Computed values

- TiSSe, two-dimensional structure: DFT-r2SCAN computed lowest direct bandgap 1.161 eV
- AlFe2Si (Fm-3m): DFT (LDA) average volume per atom 10.4 Å3/atom
- Ga3Se2S, two-dimensional structure: r2SCAN+D3(BJ) (remark: doubtful) IP 6.12 eV
- VNbSe4 (Cmmm): DFT-PBEsol average volume per atom 21.2 Å3/atom
- ordered CdSn0.5Si0.25Ge0.25O3 (R-3): DFT-PBE average volume per atom 11.4 Å3/atom
- Ag3Cd (Pnnm), -0.5% biaxial strain in the (100) plane: DFT-PBEsol DOS near EF (about ±0.2 eV) 0.269 states/eV per atom, E_strain 0.489 meV/atom, mean in-plane stress σ∥ (positive = tensile) -0.770 GPa
- HfTiN (Cmmm): DFT-PBEsol DOS near EF (about ±0.2 eV) 0.464 states/eV per atom
- MoTiN2 (P4/mmm): DFT-PBEsol average volume per atom 9.6 Å3/atom
- Cr3Si-type V3Pt: DFT-PBEsol average volume per atom 13.4 Å3/atom [measured: volume 13.89 Å³/atom (diffraction)]
- WSeTe, two-dimensional structure: SevenNet-l3i5 (machine-learned potential) (remark: without LO-TO splitting) top zone-centre optical mode 269 cm-1
- zinc sulfide (ZnS) (P6_3mc), +3% biaxial strain in the (0001) plane: SevenNet-l3i5 (machine-learned potential) E_strain 14.95 meV/atom, mean in-plane stress σ∥ (positive = tensile) 3.784 GPa
- Mg2TiGeO6 (R3), -3% biaxial strain in the (0001) plane, other dimensions held: DFT-PBE (remark: doubtful: the differences between the cells may be largely numerical noise or rounding) directionally averaged hole effective mass (harmonic mean) 1.348 m₀